Compound & Symmetry & Case & Method & Remark & Result & measured \\
\hline
ThZnAsN & Cmc2$_1$, #36 & - & HSE06+D3 & - & computed E$_g$ (direct) 2.12 eV; volumetric mass density 8.33 g/cm^3; decomposition energy ΔE$_d$ (compound minus competing phases) 234 meV atom⁻¹ & - \\
NbPt$_2$ & Immm, #71 & - & PBE & - & volumetric mass density 16.61 g/cm^3; decomposition energy ΔE$_d$ (compound minus competing phases) -49 meV atom⁻¹; crystal binding energy relative to isolated atoms 6.74 eV per atom; density of states at the Fermi level 0.58 per eV per atom & - \\
RaBaH$_4$ & Pmc2$_1$, #26 & - & r2SCAN & - & cell volume per atom 19.5 Å3/atom & - \\
Si with 15% Ge, doped with 10^20 cm⁻³ B, grown at 900 °C & - & - & VASP (PBEsol) & - & log10 p (cm^-3) 20.00; log10 concentration at the solubility limit (at./cm³) 19.62; thermodynamic supersaturation 0.113 eV & - \\
Al$_3$InAs$_4$ with a thickness of 1.5 µm and a doping concentration of 2 × 10¹⁵ cm⁻³ & - & - & VASP (mBJ) & an upper limit & log10 tunneling leakage at breakdown -20 A/cm² & - \\
Li2AcRh3 & P6/mmm & - & r2SCAN & - & cell volume per atom 17.0 Å3/atom & - \\
WO2Cl2 & Cc & - & r2SCAN+rVV10 & - & computed band gap 2.43 eV & band gap = 2.8 eV (UV-vis diffuse reflectance) \\
MgNiSn & Pnma, #62 & - & r2SCAN & - & cell volume per atom 17.6 Å3/atom & - \\
TlPb$_2$Cl$_2$F$_5$ & C2/m, #12 & - & DD-r2SCANH with spin-orbit coupling & - & computed band gap 3.49 eV & - \\
fourfold vacancy in ZrO2 at Δμ(O) = −1.7 eV & - & - & our DFT code (r2SCAN, Freysoldt) & - & ionic relaxation energy for the first excess electron 1.15 eV; optical ionization energy of the first trapped electron 2.77 eV; effective correlation energy U 0.372 eV; binding energy E$_{bind}$ 0.000 eV & - \\
BaIr$_2$GeSi & I4mm, #107 & - & r2SCAN & - & magnetization M 0.00 μB per atom & - \\
K$_3$LuSi$_2$O$_7$ & P6$_3$/mmc, #194 & - & an optimally tuned hybrid with spin-orbit coupling & - & computed band gap 7.02 eV & - \\
Ag$_3$Te$_2$ & P4/nmm, #129 & (001) surface & r2SCAN & - & specific surface energy 0.07 J m-2 & - \\
YPt3 & P63/mmc & - & r2SCAN & - & cell volume per atom 17.3 Å3/atom & YPt3 (Pm-3m): volume = 16.84 Å³/atom (diffraction) \\
SiC: 4H-SiC with 1 C and 2 N added, structure c4f340 & - & - & our DFT code (PBEsol) & - & energy relative to the starting structure -2.17 eV & - \\
NaPt$_3$O$_4$ & Pm-3n, #223 & (111) surface & r2SCAN+rVV10 & - & specific surface energy 2.05 J m-2 & - \\
V$_7$Fe$_{14}$Ga$_3$Ge$_4$ & Immm, #71 & - & r2SCAN & - & formation energy from the elements -0.16 eV per atom & - \\
NdNiRuAsP & P4/nmm, #129 & - & r2SCAN & 4f moments left out & magnetization M 0.00 μB per atom & - \\
ThCu$_2$Sn$_2$ & P4/nmm, #129 & - & r2SCAN & - & magnetization M 0.00 μB per atom & - \\
Sc2Ag & Pnma & - & r2SCAN & - & formation energy from the elements -0.19 eV per atom & - \\
Cs$_3$Sc$_2$I$_2$Cl$_7$ & C2/c, #15 & - & HSE06 & - & computed E$_g$ (direct) 4.50 eV & - \\
InOI & Pmmn & - & TASK & - & computed min. direct gap minus E$_g$ (TASK mGGA) 0.31 eV & - \\
GaInSb$_2$ (strain: −1.7%) & - & - & PBEsol & - & ΔE$_f$ relative to the binaries 15.6 meV atom⁻¹ & - \\
KCu$_5$Te$_3$ & P3m1, #156 & - & r2SCAN+rVV10 & - & cell volume per atom 21.6 Å3/atom & - \\
Cs$_2$O & P-3m1, #164 & - & DD-RSH-CAM & - & computed E$_g$ (DD-RSH-CAM) 3.53 eV & Cs2O (R-3m): band gap = 2.0 eV (n-type) \\
HfO2: polar orthorhombic HfO2 with 1 Si added, and 1 Hf and 2 O removed, in charge state +2, structure 30d966 & - & - & r2SCAN & - & energy relative to the starting structure -0.61 eV & - \\
ReO$_2$I$_2$ & I4/mmm, #139 & - & vdW-DF-cx & - & formation energy from the elements -0.91 eV per atom & - \\
Nd$_3$CuAl$_5$ & P-62m, #189 & non-spin-polarized & r2SCAN & - & volumetric mass density 5.30 g/cm^3; density of states at the Fermi level 0.545 per eV per atom & - \\
AgPb$_3$Se$_4$ & I4/mcm, #140 & (110) surface & r2SCAN+rVV10 & - & specific surface energy 0.42 J m-2 & - \\
RaPtP & P2$_1$3, #198 & (110) surface & r2SCAN & - & specific surface energy 0.59 J m-2 & - \\
YPt$_2$Pb & P6$_3$/mmc, #194 & - & r2SCAN & - & formation energy from the elements -0.86 eV per atom & - \\
Dy2NiCu2Ge5 & P4mm & - & r2SCAN & 4f moments left out & magnetization M 0.00 μB per atom & - \\